Formula & Symmetry & System & Method & Remark & Result & experiment \\
\hline
CaYPt4In2 & P-6m2 & (11-20) surface, 4.5 Å film & DFT-HSE06 & - & DOS near E$_F$ (about ±0.2 eV) 0.433 states/eV per atom & - \\
YBiO$_4$ & P2/c & - & mTASK & - & m$_e$* 0.49 m_0 & - \\
YNi2In & P63/mmc & neutral Ni vacancy, 32-atom cell & DFT-r2SCAN & - & avg. 1NN radial relaxation around the defect (+ outward, − inward) 0.021 Å; largest displacement of a host atom 0.204 Å & - \\
HfZr$_3$STe$_7$ & P3m1 & Lu$_{Hf}$ center, 1 in 4 & r2SCAN+D3(BJ)-ATM & - & DOS near E$_F$ (about ±0.4 eV) 0.194 states/eV per atom & - \\
La$_3$IrAu & Cmcm & - & DFT-r2SCAN & - & unit-cell edge length a 4.204 Å; b 13.43 Å; lattice constant c 10.77 Å; theoretical density 8.807 g/cc; avg. NN distance r$_{NN}$ 2.916 Å; minimum atomic pair distance r$_{min}$ 2.864 Å & - \\
Ti3Al & I4/mmm & - & EAM (force field) & - & mean atomic volume 17.2 A^3/atom & Ti3Al (P63/mmc): volume = 16.72 Å³/atom (300 K, diffraction) \\
Hf$_2$GaN(10$\bar{1}$0) slab & P6$_3$/mmc & 8.3 Å film & r2SCAN+SOC & doubtful: it includes the strain energy of another functional's geometry & surface formation energy 2.39 J/m² & - \\
Cs$_2$Te$_3$(100) slab & Immm & 8.8 Å film & DFT-HSE06 & - & ionization energy 3.77 eV & - \\
TaRh & - & slab cut parallel to the (001) plane, about 11 Å thick ({0001} on the underlying hexagonal axes), with Ir for the outermost Rh & PBEsol+DMFT & - & calculated energy gap 0.00 eV & - \\
Si2Se & - & sheet & HSE12s & - & ionization energy 5.32 eV & - \\
In$_6$Al$_4$P$_7$NAs$_2$ & Pm & - & DFT-r2SCAN & - & average distance from N to the nearest atom 1.998 Å; average distance from P to the nearest atom 2.416 Å & - \\
Ba$_2$CaWO$_6$(010) slab & C2/m & 5.9 Å film & SG4 & - & electron affinity χ 2.00 eV & - \\
Mo$_{12}$PtGe$_3$ & Pmmm & - & optB88-vdW & - & DOS near E$_F$ (about ±0.4 eV) 0.548 states/eV per atom & - \\
Mn$_2$Co$_{21}$B$_6$ & Fm$\bar{3}$m & - & DFT-PBEsol & - & formation enthalpy -0.20 eV per atom & - \\
Ta2MoN3 & P-6m2 & neutral Mo-on-Ta antisite, 24-atom cell & BEEF-vdW & - & DOS near E$_F$ (about ±0.4 eV) 0.392 states/eV per atom & - \\
LaPd$_7$As$_2$(100) slab & I4/mmm & 6.2 Å film & DFT-HSE06 & - & E$_{vac}$ − E$_F$ 4.05 eV & - \\